First-principles data

formula	symmetry	case	observed	functional	remark	result
rhombohedral ordered TiGe0.25Si0.75	R3, No. 146	-	-	PET-OMat-S (machine-learned potential)	-	lowest optical phonon at the zone centre (negative if imaginary) 78.18 cm⁻¹
wurtzite Si0.5Ge0.5	-	-	-	r²SCAN	-	lowest optical phonon at the zone centre (negative if imaginary) 79.43 cm⁻¹
monoclinic La2Si2O7	P21/m, No. 11	biaxially strained by +1% in the (001) plane	unstrained La2Si2O7 (phase not stated): refractive index 1.762 (at 589 nm, greatest principal value)	r²SCAN	-	lowest optical phonon at the zone centre (negative if imaginary) 56.78 cm⁻¹; mean electronic relative permittivity 3.135; long-wavelength refractive index (mean over directions) 1.770
WSe2	-	sheet	-	PET-OMAD-S (machine-learned potential)	-	lowest optical phonon at the zone centre (negative if imaginary) 168.2 cm⁻¹
BaMgOTe	R3m	-	-	SevenNet-l3i5+D3(BJ) (machine-learned potential)	-	lowest optical phonon at the zone centre (negative if imaginary) -107.1 cm⁻¹
trigonal ordered ZnSe0.5Te0.5	P3m1, No. 156	biaxially strained by +2% in the (0001) plane	-	PBEsol	-	lowest optical phonon at the zone centre (negative if imaginary) 44.45 cm⁻¹
L12 MnPt3	-	at 1.5 GPa	-	PBE	-	lowest optical phonon at the zone centre (negative if imaginary) 117.7 cm⁻¹
rhombohedral ordered Ga0.5Al0.5N	R-3m, No. 166	-	Ga0.5Al0.5N (alloy, P63mc): electronic permittivity 4.4 (film, in the basal plane, infrared ellipsometry)	PBEsol	-	lowest optical phonon at the zone centre (negative if imaginary) 195.6 cm⁻¹; mean electronic relative permittivity 6.321; long-wavelength refractive index (mean over directions) 2.514; birefringence (extraordinary less ordinary index) 0.012
monoclinic TaPO	P21/c, No. 14	-	-	MACE-MPA-0 (machine-learned potential)	-	lowest optical phonon at the zone centre (negative if imaginary) 32.71 cm⁻¹
SrCaPI	Pmm2	-	-	MACE-MPA-0 (machine-learned potential)	-	lowest optical phonon at the zone centre (negative if imaginary) 50.47 cm⁻¹
rhombohedral Li2TaVO6	R-3, No. 148	-	-	PBE	-	lowest optical phonon at the zone centre (negative if imaginary) -249.0 cm⁻¹
KCu4O3	P4/mmm	-	-	PBEsol	-	lowest optical phonon at the zone centre (negative if imaginary) -76.56 cm⁻¹
rhombohedral KAsF6	R-3, No. 148	+3% strain along the [11-20] axis, no transverse cell relaxation	-	PBE	-	lowest optical phonon at the zone centre (negative if imaginary) 19.95 cm⁻¹; mean electronic relative permittivity 1.921; long-wavelength refractive index (mean over directions) 1.386
cubic perovskite BaSnO3	-	+1.5% strain along the [110] axis, no transverse cell relaxation	-	PBEsol	-	lowest optical phonon at the zone centre (negative if imaginary) 115.1 cm⁻¹
HCdSCl	P63mc	-	-	PBE	-	lowest optical phonon at the zone centre (negative if imaginary) 10.02 cm⁻¹; mean electronic relative permittivity 3.746; long-wavelength refractive index (mean over directions) 1.935; birefringence (extraordinary less ordinary index) -0.266
tetragonal ordered In0.25Sc0.5Al0.25N	P-4m2, No. 115	-	-	MACE-MPA-0 (machine-learned potential)	-	lowest optical phonon at the zone centre (negative if imaginary) 96.83 cm⁻¹
cubic Ir	Fd-3m, No. 227	-	-	LDA	-	lowest optical phonon at the zone centre (negative if imaginary) -134.3 cm⁻¹
Lu4P2O3	P-6m2	-	-	SevenNet-0+D3(BJ) (machine-learned potential)	-	lowest optical phonon at the zone centre (negative if imaginary) -105.6 cm⁻¹
Y3Ti2AlO9	P-3m1	-	-	MACE-MPA-0 (machine-learned potential)	-	lowest optical phonon at the zone centre (negative if imaginary) -215.3 cm⁻¹
GaAlO3	R3c	-3% uniaxial strain along [0001], other dimensions held	-	SevenNet-l3i5 (machine-learned potential)	-	lowest optical phonon at the zone centre (negative if imaginary) 181.2 cm⁻¹
monoclinic ordered Cd0.5Hg0.5S0.25Te0.75	Pm, No. 6	-	-	PW91	-	lowest optical phonon at the zone centre (negative if imaginary) 19.67 cm⁻¹
wurtzite InAs	P63mc, No. 186	under uniaxial strain of -2% in the [1-100] direction	-	PET-OMAD-S (machine-learned potential)	-	lowest optical phonon at the zone centre (negative if imaginary) 38.03 cm⁻¹
YScAl2N4	P2/m	-1% biaxial strain in the (001) plane	-	SevenNet-0 (machine-learned potential)	-	lowest optical phonon at the zone centre (negative if imaginary) 109.4 cm⁻¹
rhombohedral In6AlP4As3	R3m, No. 160	-	-	PET-OMat-S (machine-learned potential)	-	lowest optical phonon at the zone centre (negative if imaginary) 27.60 cm⁻¹
BaCaSn2O6	P4/mmm	-	-	MACE-MPA-0 (machine-learned potential)	-	lowest optical phonon at the zone centre (negative if imaginary) -138.4 cm⁻¹
GeS	-	sheet	-	optB88-vdW	doubtful: it relaxed to a cell whose proportions differ from the given one's by over 8%	lowest optical phonon at the zone centre (negative if imaginary) 89.15 cm⁻¹
orthorhombic NaNbO3	Amm2, No. 38	-	-	PBEsol	-	lowest optical phonon at the zone centre (negative if imaginary) 54.48 cm⁻¹; mean electronic relative permittivity 5.350
beta-SiC	-	biaxially strained by +3% in the (001) plane	-	Tersoff (force field)	-	lowest optical phonon at the zone centre (negative if imaginary) 911.3 cm⁻¹
wurtzite CdSe	P63mc	+1.5% biaxial strain in the (0001) plane	-	PBE	-	lowest optical phonon at the zone centre (negative if imaginary) 35.40 cm⁻¹
trigonal Ca2PCl	P3m1, No. 156	-	-	LDA	-	lowest optical phonon at the zone centre (negative if imaginary) 106.5 cm⁻¹
tetragonal Pb2AlTaO6	P4/mmm, No. 123	-	-	LDA	-	lowest optical phonon at the zone centre (negative if imaginary) 19.07 cm⁻¹
cubic Mg3Sb2P4	P-43m, No. 215	-	-	PBE	-	lowest optical phonon at the zone centre (negative if imaginary) 86.44 cm⁻¹